When Cs2MnS2 (#72) is calculated with HSE06, the theoretical largest gap near EF is 2.992 eV, the theoretical HOMO-LUMO gap is 2.992 eV and the largest on-site spin moment is 4.413 μB. We ran PBEsol on a neutral zirconium-site vacancy in a sheet of HfZr2S6 (27-atom cell) and found that its theoretical largest gap near EF is 1.344 eV and its theoretical HOMO-LUMO gap is 1.344 eV. We ran PBE+D3(BJ) on bismuth on the selenium site (site 2 of 7) in W4Se7Te (#156) (1 in 21) and found that its theoretical largest gap near EF is 0.370 eV and its theoretical HOMO-LUMO gap is 0.000 eV. We ran PBE0 on neutral molybdenum on the tungsten site (next to 6 S) in W2Mo2S7Te (#156) (36-atom cell) and found that its theoretical largest gap near EF is 1.085 eV and its theoretical HOMO-LUMO gap is 1.085 eV. When Cl substituting for O (site 6 of 6) in Ba2SrTi3O9 (P4mm) (11.1% Cl) is calculated with HSE06, the theoretical largest gap near EF is 1.181 eV and the theoretical HOMO-LUMO gap is 0.000 eV. When a neutral germanium-site vacancy in GeC3 (#115) (32-atom cell) is calculated with HSE06@PBE, the theoretical largest gap near EF is 2.425 eV and the theoretical HOMO-LUMO gap is 2.425 eV. Experiment gives Ga4PAs3 (alloy, F-43m) a band gap of 1.72 eV (film, photoluminescence). We ran PBE+D3 on a neutral native phosphorus interstitial in Ga4PAs3 (#38) (32-atom cell) and found that its theoretical largest gap near EF is 0.240 eV and its theoretical HOMO-LUMO gap is 0.000 eV. Experiment gives undoped ZnGeN2 (Pna21) a band gap of 3.2 eV (powder, diffuse reflectance at room temperature). When a neutral Zn vacancy in ZnGeN2 (R-3m) (28-atom cell) is calculated with HSE06, the theoretical largest gap near EF is 2.052 eV, the theoretical HOMO-LUMO gap is 0.000 eV, the net μ_spin per cell is 1.996 μB and the largest on-site spin moment is 0.123 μB. We ran HSE06@PBE on Ge3Si4 (#8) and found that its theoretical largest gap near EF is 0.894 eV and its theoretical HOMO-LUMO gap is 0.894 eV. In experiments on undoped BaZr0.5Sn0.5O3 (alloy, Pm-3m), the band gap is 4.2 eV (UV-vis diffuse reflectance at room temperature). When a neutral Sn vacancy in Ba2ZrSnO6 (P4/mmm) (40-atom cell) is calculated with PBE, the theoretical largest gap near EF is 2.881 eV and the theoretical HOMO-LUMO gap is 0.000 eV. When a neutral Ge-on-Si antisite (site 2 of 3) in Ge5Si3 (P3m1) (32-atom cell) is calculated with HSE06@PBE, the theoretical largest gap near EF is 0.869 eV and the theoretical HOMO-LUMO gap is 0.869 eV. Experimentally, undoped AlN (wurtzite, P63mc) has a band gap of 6.2 eV (298 K). When a neutral aluminum-site vacancy in 2H-AlN (36-atom cell) is calculated with HSE06@PBE, the theoretical largest gap near EF is 3.048 eV, the theoretical HOMO-LUMO gap is 0.813 eV, the net μ_spin per cell is 3 μB and the largest on-site spin moment is 0.221 μB. In the lab, Mg2Ge (Fm-3m) shows a band gap of 0.74 eV (extrapolated to 0 K). We ran HSEsol on cubic Mg2Ge and found that its theoretical largest gap near EF is 0.511 eV and its theoretical HOMO-LUMO gap is 0.511 eV. When tellurium on the iodine site (11-fold site) in BaI2 (#189) (16.7% Te) is calculated with PBE+D3(BJ), the theoretical largest gap near EF is 1.885 eV and the theoretical HOMO-LUMO gap is 0.187 eV. In experiments on undoped ZnTe (F-43m), the band gap is 2.26 eV (bulk). When silver on the zinc site in zinc-blende ZnTe (1 in 16) is calculated with PBE, the theoretical largest gap near EF is 1.009 eV and the theoretical HOMO-LUMO gap is 0.000 eV. Experiment gives Al0.8Ga0.2Sb (alloy, F-43m) a band gap of 1.49 eV (300 K, cast ingot, p-type 8.6e17 to 2.8e18 cm-3, optical). When GaAl4Sb5 (Imm2) is calculated with HSE06@PBE, the theoretical largest gap near EF is 1.584 eV and the theoretical HOMO-LUMO gap is 1.584 eV. Measurements on Mg0.5Zn0.5O (alloy) find a band gap of 4.5 eV (film, metastable solid solution). When MgZnO2 (#156) is calculated with optB88-vdW+U, the theoretical largest gap near EF is 2.304 eV and the theoretical HOMO-LUMO gap is 2.304 eV. We ran PBE on a neutral O interstitial in Li2Sr2Mg2O5 (P-3m1) (33-atom cell) and found that its theoretical largest gap near EF is 3.036 eV and its theoretical HOMO-LUMO gap is 3.036 eV. We ran PBE+D3(BJ) on lead on the indium site in InGa2AlO6 (#146) (1 in 4) and found that its theoretical largest gap near EF is 1.361 eV and its theoretical HOMO-LUMO gap is 0.000 eV. We ran PBEsol on CaMg2Sb2 (#164) and found that its theoretical largest gap near EF is 0.679 eV and its theoretical HOMO-LUMO gap is 0.679 eV. We ran mBJ on S substituting for N in ScGaN2 (R-3m) (1 in 14) and found that its theoretical largest gap near EF is 2.517 eV and its theoretical HOMO-LUMO gap is 0.000 eV. We ran HSE06@PBE on KNaBr2F8 (I422) and found that its theoretical largest gap near EF is 4.734 eV and its theoretical HOMO-LUMO gap is 4.734 eV. When the neutral lithium interstitial in Hf3ZrO8 (#10) (24-atom cell) is calculated with PBE, the theoretical largest gap near EF is 3.739 eV and the theoretical HOMO-LUMO gap is 0.000 eV. We ran HSEsol on TaNbV2O10 (#6) and found that its theoretical largest gap near EF is 3.126 eV and its theoretical HOMO-LUMO gap is 3.126 eV.